In the lab, unstrained Pt3In (Pm-3m) shows a volume of 15.86 Å³/atom (diffraction). DFT-HSE06 predicts that L12 Pt₃In ((111) in-plane biaxial strain of +0.8%) has a cell volume per atom of 16.2 Å^3/atom.
DFT-PBEsol predicts that Sn₂P₂TeSe (Imm2, no. 44) has a cell volume per atom of 24.8 Å^3/atom.
DFT-PBEsol gives GaAl₂N₃ (Immm, no. 71) ((010) in-plane biaxial strain of +0.75%) a cell volume per atom of 8.8 Å^3/atom.
DFT-HSE06 gives Hg₃Be₃Se₄Te₂ (P3m1, no. 156) a cell volume per atom of 24.7 Å^3/atom.
r2SCAN+SOC predicts that Sn₅Si₂C (P3m1, no. 156) (at 4 GPa) has a cell volume per atom of 24.7 Å^3/atom.
MACE-MPA-0 (machine-learned potential) predicts that CsMgAuSeS (C2/m, no. 12) has a cell volume per atom of 30.7 Å^3/atom.
DFT-r2SCAN predicts that scandium orthoniobate (ScNbO₄) (C2/m, no. 12) has a cell volume per atom of 13.7 Å^3/atom.
DFT-PBEsol predicts that TiNi2Al9 (P-1) has a cell volume per atom of 14.6 Å^3/atom.
DFT-HSE06 predicts that Cu₂NiSiO₄ (P2/m, no. 10) (ε_[001] = +0.8%, uniaxial) has a cell volume per atom of 10.1 Å^3/atom.
DFT-PBEsol predicts that MgZn₄Se₅ (I4̄, no. 82) has a cell volume per atom of 23.1 Å^3/atom.
DFT-PBEsol predicts that Mg7Sn (Fm-3m) has a cell volume per atom of 22.5 Å^3/atom.
DFT-r2SCAN gives KHg₂AlS₄ (I222, no. 23) (at 0.5 GPa) a cell volume per atom of 25.6 Å^3/atom.
PET-OMAD-S (machine-learned potential) predicts that Cu₂GeSTe₂ (Cm, no. 8) has a cell volume per atom of 23.4 Å^3/atom.
DFT-HSE06 gives MnCo₅P (P4/mmm, no. 123) (remark: doubtful) a cell volume per atom of 12.6 Å^3/atom.
optB88-vdW gives Sr₂CaSbBr₂Cl (P4/mmm, no. 123) a cell volume per atom of 34.9 Å^3/atom.
SevenNet-l3i5 (machine-learned potential) predicts that CdZnSi₂Sb₂P₂ (C2, no. 5) has a cell volume per atom of 24.6 Å^3/atom.